Calculated properties

1T-titanium disulfide in P-3m1, Ce atom occupying a Ti lattice site, sublattice concentration 1/9
functional: rVV10
substitutional energy: -0.41 eV

hexagonal Ta3GaC2 in P6_3/mmc, neutral C vacancy defect, 48 atoms/cell
functional: r²SCAN
average outward displacement of the defect's nearest neighbors: -0.007 Å
displacement d_max of the most displaced host atom: 0.060 Å

tetragonal Cu2ZnI4 (101) in I-42m, film thickness 15.9 Å
functional: sX-LDA
calculated band gap: 3.36 eV
observed: Cu2ZnI4 (I-42m): band gap 3.1 eV (film, optical absorption)

HfRu6Zn in P-6m2
functional: r²SCAN
crystal density: 12.27 g/cc
mean NN distance: 2.666 Å
unit cell dimension a: 5.545 Å
c: 4.320 Å
mean separation ⟨d⟩ between ruthenium and its 12 closest neighbors: 2.732 Å

monoclinic Co4NiPtAl6 in C2/m
functional: GGA-PBEsol
enthalpy of formation: -0.66 eV atom⁻¹

trigonal Ge3Si2C (11-20) in P3m1, film thickness 9.3 Å
functional: HSE
remark: doubtful: it includes the strain energy of another functional's geometry
E_surf: 0.96 J/m^2

triclinic Sn3Si4C3 in P1, Ge atom occupying a C lattice site (site 3 of 3), sublattice concentration 1/9
functional: r²SCAN+SOC
average DOS within approximately ±0.4 eV of the Fermi level: 0.138 states/eV per atom

Rb2KPdF6 in I4/m
functional: GGA-PBEsol
average DOS within approximately ±0.4 eV of the Fermi level: 0.303 states/eV per atom